DFT results

hcp titanium, uniaxially strained by -0.8% along [1-100]; GFN1-xTB (tight binding); volume: 18.2 Å³/atom [experimental value: unstrained Ti (P63/mmc): volume 17.66 Å³/atom (diffraction)]
In2Fr2I3Br (Pm); HSE06 hybrid DFT; calculated band gap: 2.88 eV